First-principles data

rMS-RPBEl run on PbNbS3 (Pm-3m) finished: cell volume per atom = 22.7 Å3/atom
r2SCAN meta-GGA run on cubic palladium monotelluride (PdTe) (Fm-3m, No. 225) finished: cell volume per atom = 21.6 Å3/atom; vs experimental value: PdTe (P63/mmc): volume 21.17 Å³/atom (diffraction)
SevenNet-l3i5 (machine-learned potential) run on cubic PdAl2 (Fm-3m, No. 225) finished: cell volume per atom = 17.5 Å3/atom
r²SCAN+D3(BJ) run on orthorhombic antimony selenide iodide (SbSeI) (Pnma, No. 62), +2.25% isotropic strain within the (001) plane finished: cell volume per atom = 32.9 Å3/atom; vs experimental value: unstrained SbSeI (Pnma): volume 31.15 Å³/atom (diffraction)
r2SCAN meta-GGA run on ZrTiTa12W2 (Fm-3), +1% uniaxial strain along [110] finished: cell volume per atom = 18.3 Å3/atom
GFN1-xTB (tight binding) run on columbium (Nb), -2% axial strain in the [001] direction finished: cell volume per atom = 19.0 Å3/atom; vs experimental value: unstrained Nb (Im-3m): volume 18.56 Å³/atom (diffraction)
BEEF-vdW run on C22H10Cl4N2 (P-1) finished: cell volume per atom = 13.7 Å3/atom; vs experimental value: volume 12.57 Å³/atom (174 K, diffraction)
PET-OMat-S (machine-learned potential) run on TiPdGe (F-43m) finished: cell volume per atom = 17.6 Å3/atom; vs experimental value: TiPdGe (P-62m): volume 15.52 Å³/atom (293 K, diffraction)
rev-vdW-DF2 run on Ba2SbVN4 (P4mm) finished: cell volume per atom = 17.4 Å3/atom
vdW-DF3-opt2 run on tetragonal ordered Mg0.5Zn0.5S (P-4m2, No. 115), +1.5% isotropic strain within the (001) plane finished: cell volume per atom = 21.3 Å3/atom
LAK run on trigonal Li2AgF3 (P-3m1, No. 164), at p = 6 GPa finished: cell volume per atom = 9.5 Å3/atom
DFT (PBEsol) run on monoclinic Mn3FeB3C (Pm, No. 6), +1.6% isotropic strain within the (001) plane finished: cell volume per atom = 8.0 Å3/atom
r2SCAN meta-GGA run on rhombohedral HgGa4As4S (R3m, No. 160), +1.2% isotropic strain within the (10-10) plane finished: cell volume per atom = 23.7 Å3/atom
HSE06+D3 run on monoclinic AsOF (Cc, No. 9), at p = 2 GPa finished: cell volume per atom = 15.3 Å3/atom
DFT (PBEsol) run on cubic Au2Sn3Pb (Pn-3m, No. 224) finished: cell volume per atom = 25.5 Å3/atom
PET-MAD-S 1.6+D3(BJ) (machine-learned potential) run on In4GaAlAs6 (Cm), -1.6% biaxial strain in the (001) plane finished: cell volume per atom = 25.5 Å3/atom
HSE06 hybrid DFT run on trigonal ordered MgBe2Se1.5Te1.5 (P3m1, No. 156) finished: cell volume per atom = 22.8 Å3/atom
DFT (PBEsol) run on tetragonal Ga2Al4P3Sb3 (P-4m2, No. 115), -2.4% isotropic strain within the (001) plane finished: cell volume per atom = 23.8 Å3/atom
CHGNet 0.3.0 (machine-learned potential) run on cubic K2CoF6 (Fm-3m, No. 225) finished: cell volume per atom = 15.9 Å3/atom
AM05 run on TaSTe (F-43m) finished: cell volume per atom = 23.9 Å3/atom
r2SCAN meta-GGA run on rhombohedral dibismuth triselenide (Bi2Se3) (R-3, No. 148) finished: cell volume per atom = 32.3 Å3/atom; vs experimental value: Bi2Se3 (R-3m): volume 28.38 Å³/atom (diffraction)
r2SCAN meta-GGA run on orthorhombic HfMoSi (Pnma, No. 62) finished: cell volume per atom = 16.4 Å3/atom
SevenNet-0 (machine-learned potential) run on trigonal ordered Mg0.125Zn0.875S0.625Se0.375 (P3m1, No. 156) finished: cell volume per atom = 21.8 Å3/atom
DFT (PBEsol) run on trigonal Nb3TiC2Ge2 (P3m1, No. 156) finished: cell volume per atom = 13.8 Å3/atom
r2SCAN meta-GGA run on orthorhombic Mn5Ni (Pmmm, No. 47) finished: cell volume per atom = 10.5 Å3/atom
PET-OMat-S (machine-learned potential) run on Al2Zr2TeSe (P4mm), -1% biaxial strain in the (110) plane finished: cell volume per atom = 22.2 Å3/atom
BEEF-vdW run on IrRhCoCu (P3m1), spins parallel finished: cell volume per atom = 13.4 Å3/atom
rev-vdW-DF2 run on 3R-Nb2CS2, -0.8% axial strain in the [11-20] direction finished: cell volume per atom = 15.7 Å3/atom; vs experimental value: unstrained Nb2CS2 (R-3m): volume 15.76 Å³/atom (diffraction)
SevenNet-0 (machine-learned potential) run on scheelite-type barium tungsten oxide, +1% isotropic strain within the (100) plane finished: cell volume per atom = 17.8 Å3/atom
SevenNet-l3i5 (machine-learned potential) run on rhombohedral CuRhF6 (R-3, No. 148) finished: cell volume per atom = 12.7 Å3/atom
DFT (PBEsol) run on IrIn2 (Fddd) finished: cell volume per atom = 19.6 Å3/atom
DFT (PBEsol) run on MgFePdPt (Pmm2) finished: cell volume per atom = 14.4 Å3/atom